TmAuSn (F-43m): calculated and measured properties

Lattice constant a
- calculated, PBEsol: 6.666 Å
- measured: 6.599 Å (powder X-ray diffraction)
- measured: 6.591 Å (MgAgAs type, X-ray powder diffraction)

Volume
- calculated, r²SCAN: 24.17 Å³/atom
- calculated, PBEsol: 24.68 Å³/atom
- calculated, MACE-MPA-0 (machine-learned potential): 24.74 Å³/atom
- measured: 23.86 Å³/atom (diffraction)